First-principles data

LiTaO₂ [P6₃/mmc] | MACE-MPA-0 (machine-learned potential) | volume: 9.9 Å3/atom
Mg₄NbS₃O₂ [Cm] | HSE06 hybrid DFT | volume: 14.4 Å3/atom
Cd4Zn4S7Se [P3m1] | r2SCAN meta-GGA | softest optical mode frequency at q = 0 (negative if unstable): 20.49 cm^-1 | orientation-averaged phonon thermal conductivity at 300 K: 4.955 W/(m·K) | basal-plane (⊥ c) lattice thermal conductivity at T = 300 K: 5.654 W/(m·K) | c-axis component of the lattice thermal conductivity tensor at 300 K: 3.557 W/(m·K) | Tr(κL)/3 at 300 K with zero isotopic mass variance: 5.105 W/(m·K)
CoPdNi₄ [Cmmm], biaxially strained by +2.25% in the (001) plane, cell otherwise fixed | HISS (remark: doubtful: it relaxed to a cell whose proportions differ from the given one's by over 8%) | total magnetic moment per atom: 1.02 μ_B/atom
La2Rh2Ag [P2/m], -1.2% biaxial strain in the (001) plane | r2SCAN meta-GGA | length of lattice vector a: 3.977 Å | lattice parameter b: 3.834 Å | c lattice constant: 7.901 Å | density: 8.419 g/cm3 | mean NN distance: 2.788 Å | minimum first-shell coordination distance d_min of La: 2.826 Å
MgGeN2 [P3m1], -3% uniaxial strain along [0001] | AM05 | volume: 11.8 Å3/atom
Ta₆NiPt₃ [Amm2], +1.5% (100) biaxial strain | HSE12s | electronic density of states near the Fermi level (within about 0.2 eV): 0.633 states/eV per atom | strain energy Es: 9.241 meV atom⁻¹ | average in-plane normal stress (+ tensile, − compressive): 5.708 GPa
YMnFeAl₂C [Pmmm] | HSE06 hybrid DFT | calculated band gap: 0.00 eV
TiPt₂S₂Se₄ [P3m1], biaxially strained by -1.5% in the (0001) plane, cell otherwise fixed | GFN1-xTB (tight binding) (remark: doubtful: it relaxed to a cell whose proportions differ from the given one's by over 8%) | softest optical mode frequency at q = 0 (negative if unstable): -47.43 cm^-1
CsInTe2 [I-4m2] | DFT (PBEsol) | CBM effective mass: 0.13 m_e
MgGa₂SeSTe₂ [P1] | DFT-LDA | CBM effective mass: 0.18 m_e
PdO₂ [P6₃mc] | PET-OMat-S+D3(BJ) (machine-learned potential) | elastic stiffness constant C44: 13.14 GPa | polycrystalline Poisson's ratio ν (Hill average): 0.261
Y₅SbBi₄ [Immm] | SevenNet-l3i5 (machine-learned potential) | compression modulus: 55 GPa
ZrGeO4 [I41/a], +1.6% biaxial strain in the (100) plane | rigid-ion Morse (force field) (remark: without LO-TO splitting) | highest optical phonon frequency at Γ: 889 cm^-1 [expt.: unstrained ZrGeO4 (I41/a): highest zone-centre phonon 802 cm⁻¹ (powder, Raman spectroscopy)]
InB₂P₂Sb [P3m1] | HSE06 hybrid DFT | compression modulus: 98 GPa
Al7P4As3 [R3m] | PET-OMAD-S (machine-learned potential) (remark: without LO-TO splitting) | highest optical phonon frequency at Γ: 453 cm^-1